First-principles data

Q: What does r²SCAN+SOC give for tetragonal Sc$_5$Co$_4$Ir intermetallic (space group P4/mmm, no. 123)?
A: The local orbital moment on Ir for spin quantisation along the c axis is 0.010 Bohr magnetons and the Ir orbital moment for magnetization along the a axis is 0.002 Bohr magnetons.

Q: What does DD-RSH-CAM give for Hf-site vanadium in monoclinic Tl$_2$HfSe$_3$ (thallium hafnium selenide) (space group P2$_1$/m, no. 11) (remark: further charges may be stable)?
A: The charge-state transition level (2-/-) referenced to the VBM is 0.21 eV and the charge-state transition level (2-/-) under the CBM is 0.88 eV.

Q: What does r²SCAN+SOC give for conduction electrons in orthorhombic Ba1 Ga2 S2 Se2 (space group Cccm, no. 66)?
A: The maximum S²σ/τ at 300 K is 3.3 ×10¹⁰ W/(m K² s).

Q: What does r²SCAN with HSE06 band edges give for interstitial Sc in hexagonal yttrium scandate (space group P6$_3$cm, no. 185)?
A: The number of unpaired spins in charge state +1 is 2.

Q: What does GW (G0W0 from r²SCAN) give for X2-lutetium oxyorthosilicate (space group C2/c, no. 15)?
A: The calculated band-gap energy is 7.14 eV.
Experimentally, it has an optical gap of 6.6 eV (8 K).

Task: estimate the r²SCAN+SOC result for tetragonal As2 Cu1 La2 Mn1 O2 (space group P-4m2, no. 115).
Answer: local orbital moment on Mn for spin quantisation along the c axis 0.016 Bohr magnetons, local orbital moment on As for spin quantisation along the c axis 0.005 Bohr magnetons, Mn orbital moment for magnetization along the a axis 0.018 Bohr magnetons and As orbital moment for magnetization along the a axis 0.007 Bohr magnetons

Task: estimate the r²SCAN+U result for triclinic Mn$_3$AlO$_6$ (manganese aluminum oxide) (space group P-1, no. 2).
Answer: total magnetic moment per atom 0.55 μ_B/atom

Q: What does r²SCAN+SOC give for CrFe2C (space group Pnma)?
A: The MCA constant is 0.042 MJ/m³ and the magnetic anisotropy energy (MAE) is 0.0035 meV per magnetic atom.

Q: What does r2SCAN meta-GGA give for orthorhombic Sc$_2$RhIrIn$_4$ intermetallic (space group Amm2, no. 38)?
A: The EFG V$_{zz}$ (Ir) is 12.2 ×10²¹ V/m², the Ir-site field-gradient asymmetry parameter is 0.97, the Ir NQCC (absolute value) is 241 MHz and the highest ν$_{NQR}$(Ir) is 138 MHz.

Q: What does r2SCAN meta-GGA give for the 197Au nuclear gamma resonance (NGR) spectrum of tetragonal Cu$_{12}$AuGa$_3$ intermetallic (space group P4/mmm, no. 123)?
A: The ΔE$_Q$(Au) is 0.16 mm/s.

Q: What does r²SCAN+SOC give for hexagonal As1 N2 P1 V4 (space group P-6m2, no. 187)?
A: The local orbital moment on As for spin quantisation along the c axis is 0.004 Bohr magnetons and the As orbital moment for magnetization along the a axis is 0.002 Bohr magnetons.

Task: estimate the HSE06 hybrid DFT result for a (123) slab of orthorhombic Tl$_2$Fe$_3$S$_4$ (thallium iron sulfide) (space group Ibam, no. 72) (terminated by 2 Fe over Fe, from the bulk band edges).
Answer: surface IP 5.03 eV

Q: What does r2SCAN meta-GGA give for monoclinic Ag1 As1 O3 (space group C2/m, no. 12)?
A: The polaron-renormalised hole mass is 4.2 m_e.

Task: estimate the r²SCAN with HSE06 band edges result for Nb-site vanadium in monoclinic Sr$_2$NbN$_3$ (strontium niobium nitride) (space group C2/c, no. 15) (growth conditions most conducive to defect formation).
Answer: ΔE$_f$(q = +1) with the Fermi energy at the VBM -0.03 eV, ΔE$_f$(q = 0) with the Fermi energy at the VBM 0.18 eV, ΔE$_f$(q = -1) with the Fermi energy at the VBM 3.24 eV and ΔE$_f$(q = -2) with the Fermi energy at the VBM 7.16 eV

Q: What does r2SCAN meta-GGA give for 6H-perovskite Ba$_3$ZnOs$_2$O$_9$?
A: The EFG V$_{zz}$ (Os) is 2.48 ×10²¹ V/m² and the Os-site field-gradient asymmetry parameter is 0.03.

Q: What does r²SCAN+rVV10 with HSE06 band edges give for BN(100) [F-43m] on an AlGaAs$_2$(001) [P-4m2] [zincblende (100)] substrate?
A: The hole barrier from BN into AlGaAs$_2$ is -2.34 eV and the electron barrier from AlGaAs$_2$ into BN is 1.71 eV.

Q: What does r2SCAN meta-GGA give for monoclinic Au1 Na1 O14 S4 (space group P2$_1$/c, no. 14)?
A: The Au NQCC (absolute value) is 119 MHz and the highest ν$_{NQR}$(Au) is 61.4 MHz.

Q: What does r2SCAN meta-GGA give for tetragonal TiIrPdGa intermetallic (space group I-4m2, no. 119)?
A: The Ir NQCC (absolute value) is 159 MHz, the highest ν$_{NQR}$(Ir) is 79.3 MHz, the EFG V$_{zz}$ (Pd) is 0.18 ×10²¹ V/m², the Pd NQCC (absolute value) is 2.82 MHz and the highest ν$_{NQR}$(Pd) is 0.847 MHz.

Task: estimate the r2SCAN meta-GGA result for rhombohedral Ir$_2$Ge$_3$ (iridium germanide) (space group R-3c, no. 167).
Answer: lowest bulk plasmon energy 18.81 eV and energy width ΔE of the hyperbolic window 0.00 eV

Q: What does HSE06 hybrid DFT give for F on Ge's site in diamond-cubic Ge (space group Fd-3m)?
A: The charge-state transition level (0/+) referenced to the VBM is 0.20 eV, the charge-state transition level (0/+) under the CBM is 0.57 eV, the charge-state transition level (-/0) referenced to the VBM is 0.37 eV and the charge-state transition level (-/0) under the CBM is 0.39 eV.

Task: estimate the r2SCAN meta-GGA result for monoclinic YCuSnSe$_3$ (yttrium copper tin selenide) (space group P2$_1$/m, no. 11).
Answer: one-dimensional r.m.s. amplitude of vibration of tin atoms at 298 K 0.132 Å

Task: estimate the HSE06+SOC result for conduction electrons in rhombohedral B6 C1 (space group R-3m, no. 166).
Answer: maximum S²σ/τ at 300 K 6.0 ×10¹⁰ W/(m K² s), maximum S²σ/τ at 600 K 11 ×10¹⁰ W/(m K² s) and maximum S²σ/τ at 900 K 15 ×10¹⁰ W/(m K² s)

Q: What does r²SCAN+rVV10 with HSE06 band edges give for InP(100) [F-43m] on a ZnSnAs$_2$(100) [I-42d] substrate, lattice match 2 (remark: not checked against measurements)?
A: The hole barrier from InP into ZnSnAs$_2$ is -0.53 eV and the electron barrier from ZnSnAs$_2$ into InP is 0.20 eV.

Task: estimate the HSE06+SOC result for orthorhombic Na$_2$CuP (sodium copper phosphide) (space group Cmcm, no. 63).
Answer: intrinsic Seebeck coefficient at 600 K -575 uV/K and intrinsic Seebeck coefficient at 900 K -432 uV/K